Calculated properties

Q: What does DFT-HSE06 give for Pb₇SnS₈ [Fm3̄m, #225]?
A: The calculated direct band gap is 0.408 eV and the reciprocal of the direction-averaged inverse hole effective mass is 0.100 m_e.

Q: What does DFT-r2SCAN give for Cd₅Se₂Te₃ [Immm, #71]?
A: The atomic volume is 26.1 A^3/atom.

Q: What does DFT-HSE06 give for In7N3Sb2As2 [P1] (at 2 GPa)?
A: The calculated band gap is 0.00 eV.

Q: What does DFT-r2SCAN give for Hf3Sn [Cmcm]?
A: The enthalpy of formation is -0.25 eV atom⁻¹.

Task: estimate the LAK result for Mg4HfAg5 [P4/mmm].
Answer: reflectivity at 589 nm 50.53 %, 589 nm refractive index 1.924, extinction coefficient at 589 nm 2.647, 193 nm refractive index 0.873 and extinction coefficient at 193 nm 1.474

Q: What does DFT-r2SCAN give for Fe₃Sn₂ [R3̄m, #166] ((0001) in-plane biaxial strain of -1.5%)?
A: The electronic DOS in a window of about ±0.2 eV centered on the Fermi energy is 0.481 states/eV per atom, the spin polarisation of the electronic states near the Fermi level is -18.81 % and the maximum site-projected spin moment is 2.410 Bohr magnetons.
When unstrained Fe3Sn2 (R-3m) is measured, the ordered moment is 2.1 μB (single crystal, for Fe, 5 K, saturation magnetization per Fe).

Task: estimate the HSE06+D3 result for C₁₅H₃₀InN₃O₃S₃ [P1̄, #2] (remark: doubtful: the cell isn't fully relaxed).
Answer: electron effective mass 4.48 m_e

Q: What does DFT (LDA) give for magnesium titanate [P4mm, #99] (remark: doubtful: it includes the strain energy of another functional's geometry)?
A: The enthalpy of formation is -3.04 eV atom⁻¹.
Experimentally, MgTiO3 (R-3) has a formation enthalpy of -1570 kJ/mol (298 K, Kubaschewski's thermochemical tables).

Q: What does CHGNet 0.3.0 (machine-learned potential) give for CoIn₂TiO₆ [R3, #146]?
A: The bulk modulus is 94 GPa.

Q: What does mBEEF give for ScNiBi2 [P4/nmm]?
A: The electronic DOS in a window of about ±0.2 eV centered on the Fermi energy is 0.574 states/eV per atom.

Task: estimate the DFT-r2SCAN result for Mg₃ZnSTeSe₂ [Amm2, #38].
Answer: lowest zone-center optical phonon frequency (negative if imaginary) 47.91 cm^-1

Q: What does HISS give for V2Se5 [Pmmn]?
A: The calculated direct band gap is 1.545 eV.

Task: estimate the DFT-HSE06 result for YPt₂Sn [P6₃/mmc, #194].
Answer: electronic DOS in a window of about ±0.2 eV centered on the Fermi energy 0.324 states/eV per atom

Q: What does HSE06+D3 give for In₂Ga₄Te₅Se [Cm, #8] ((010) in-plane biaxial strain of +3%)?
A: The cell length a is 18.40 Å, the b lattice parameter is 4.077 Å, the c-axis length is 10.99 Å, the crystal density is 5.090 g cm⁻³, the average nearest-neighbour interatomic distance is 2.622 Å and the shortest center-to-vertex distance in the Se coordination polyhedron is 2.462 Å.

Task: estimate the DFT (LDA) result for VCo₃ [I4/mmm, #139] (in the VPd₃ lattice) (remark: doubtful).
Answer: magnetization M 0.65 Bohr magnetons per atom

Q: What does DFT-PBEsol give for Cs₂KRhF₆ [Fm3̄m, #225]?
A: The calculated band gap is 2.07 eV.